compound	space group	system	functional	remark	result	experiment
clinopyroxene MgGeO$_{3}$	-	P incorporated on the O sublattice (site 2 of 3), substitution level 1/24	DFT (LDA)	doubtful: it includes the strain energy of another functional's geometry	substitution energy E$_{sub}$ 7.1 eV	-
hexagonal Ga2S3	P61	Rh substituting for Ga (site 2 of 2), 1 in 12	r2SCAN+SOC	-	substitution energy E$_{sub}$ 1.9 eV	-
tetragonal ZrS	No. 109	Hf incorporated on the Zr sublattice, substitution level 1/18	GW (G0W0@HSE06)	-	computed largest eigenvalue gap in the neighborhood of the Fermi level 0.345 eV; computed energy of the lowest unoccupied state relative to the highest occupied state 0.345 eV	undoped ZrS (NaCl type, Fm-3m): band gap = 0 eV (a metal, no gap)
orthorhombic Sr$_{2}$MgSb$_{2}$	No. 36	-	DFT (PBEsol)	-	computed band gap 0.8 eV	-
orthorhombic Ti$_{2}$PtSiGe	No. 26	-	DFT (r2SCAN)	-	v$_{t}$ (polycrystal) 3.250 km s⁻¹; elastic Debye temperature θ$_{D}$ 434.8 K	-
tetragonal YNi$_{2}$Sb$_{2}$	No. 129	-	DFT (PBEsol)	-	mean atomic volume 19 A^3/atom	-
hexagonal Pt$_{3}$B	No. 182	-	DFT (r2SCAN)	-	mean density of states in a window of roughly ±0.4 eV centred on E$_{F}$ 0.387 states/eV per atom	-
tetragonal MgWPt$_{2}$	No. 123	neutral vacancy on the Pt sublattice, 32-site supercell, all Δμ = 0 relative to the elemental phases	DFT (r2SCAN)	-	defect formation energy 2.9 eV	-
tetragonal NbV$_{3}$Cr$_{2}$Co$_{2}$	No. 107	-	DFT (PBEsol)	-	computed band gap 0.0 eV	-
Ag$_{3}$Cu	-	(110) surface slab, ~8 Å thick ({100} of the parent cubic lattice), outermost Ag replaced by Au	hybrid DFT (HSE06)	-	computed band gap 0.0 eV	-
tetragonal WNi$_{8}$	No. 139	-	PET-OMat-S (machine-learned potential)	-	mean atomic volume 11 A^3/atom	-
Ni9AgAu2C3	P-3m1	-	DFT (PBEsol)	-	mean density of states in a window of roughly ±0.4 eV centred on E$_{F}$ 0.852 states/eV per atom; near-E$_{F}$ spin polarization -7.43 %; largest atomic spin magnetic moment 0.165 μB; ΔE$_{mix}$ vs. Pm$\bar{3}$m Ni$_{3}$AuC and Pm$\bar{3}$m Ni$_{3}$AgC -0.773 meV atom⁻¹	-
hexagonal MgCo$_{6}$P$_{4}$	No. 187	Sb incorporated on the P sublattice (9-fold site), substitution level 1/12	DFT (PBEsol)	-	substitution energy E$_{sub}$ 3.3 eV	-
cristobalite-like GeSe$_{2}$	No. 122	Re incorporated on the Ge sublattice, substitution level 1/10	hybrid DFT (HSE06)	-	computed energy of the lowest unoccupied state relative to the highest occupied state 1.214 eV; total spin moment m$_{s}$ of the cell 1 μB; largest atomic spin magnetic moment 0.672 μB	-
Sr2Au4Ge3As	C222	Ga substituting for Ge (4-fold site), 1 in 9	HISS	-	mean density of states in a window of roughly ±0.4 eV centred on E$_{F}$ 0.308 states/eV per atom	-
trigonal TaVN	No. 156	-	hybrid DFT (HSE06)	-	mean density of states in a window of roughly ±0.4 eV centred on E$_{F}$ 0.417 states/eV per atom	-
monoclinic Cd$_{2}$Ge$_{2}$P$_{3}$As	No. 5	Si incorporated on the As sublattice, substitution level 1/4	DFT (PBEsol)	doubtful	substitution energy E$_{sub}$ 1.2 eV	-
Y4RuIr	C2/c	neutral Y vacancy (4-fold site), 24-atom cell, from the pure elements	hybrid DFT (HSE06)	doubtful: it includes the strain energy of another functional's geometry	defect formation energy 2.3 eV	-
tetragonal MgSc$_{6}$SnN$_{8}$	No. 111	Nb incorporated on the Sn sublattice, substitution level 1/4	DFT (PBEsol)	doubtful	total spin moment m$_{s}$ of the cell 0.202 μB; largest atomic spin magnetic moment 0.013 μB	-
ZrPtNiPd3	R3m	-	DFT (PBEsol)	-	mean density of states in a window of roughly ±0.4 eV centred on E$_{F}$ 0.839 states/eV per atom; highest zone-center phonon frequency of the computed cell 364.7 cm^-1	-
MgFeAlO4	Imma	-	WC	-	computed largest eigenvalue gap in the neighborhood of the Fermi level 1.287 eV; computed energy of the lowest unoccupied state relative to the highest occupied state 1.287 eV	-
Nb3Ni5Sb5	C2	(100) surface, 4.6 Å film	DFT (PBEsol)	-	WF 4.3 eV	-
B2NP	Pmn21	(100) surface, 12.9 Å film	MS0	-	ionization energy 5.2 eV	-
monoclinic Mg$_{2}$Ir$_{3}$Zn$_{6}$	No. 12	-	r2SCAN+SOC	-	mean atomic volume 14 A^3/atom	-
trigonal Mo$_{5}$Cr$_{3}$N$_{8}$	No. 156	-	DFT (PBEsol)	-	heat of formation -0.6 eV per atom	-
triclinic Zr$_{3}$Nb$_{5}$C$_{4}$N$_{4}$	No. 1	neutral vacancy on the N sublattice (site 1 of 4), supercell of 32 atoms	DFT (r2SCAN)	-	mean density of states in a window of roughly ±0.4 eV centred on E$_{F}$ 0.324 states/eV per atom	-
triclinic KAgReBr$_{5}$Cl	No. 1	-	DFT (PBEsol)	-	net spin moment 0.3 Bohr magnetons per atom	-
orthorhombic NbWSSe$_{3}$	No. 31	2D form, 1-layer slab	r2SCAN+D3(BJ)	-	mean nearest-neighbour (NN) spacing 2.477 Å; vertical distance between the top and bottom atoms 3.371 Å; lattice parameter a 3.362 Å; b-axis lattice constant 5.817 Å	-
triclinic CsHg	No. 2	-	DFT (PBEsol)	-	mean density of states in a window of roughly ±0.4 eV centred on E$_{F}$ 0.703 states/eV per atom	-
orthorhombic ZrTi$_{5}$BSb$_{2}$	No. 38	-	DFT (r2SCAN)	-	density 6.202 g/cm³; mean nearest-neighbour (NN) spacing 2.565 Å; lattice parameter a 3.619 Å; b-axis lattice constant 12.33 Å; lattice constant c 7.019 Å; average distance from Ti to its 2 nearest neighbors 2.526 Å	-
ScAuAg	-	(100) surface slab, approx. thickness 9 Å, Zn instead of the outermost Ag	DFT (r2SCAN)	-	WF 3.6 eV	-
3R-WS$_{2}$	-	2D form, 2L	HSE06+D3(BJ)	-	computed band gap 1.9 eV	WS2 (R3m): optical gap = 1.95 eV (film, 1 layer, 295 K, micro-photoluminescence peak)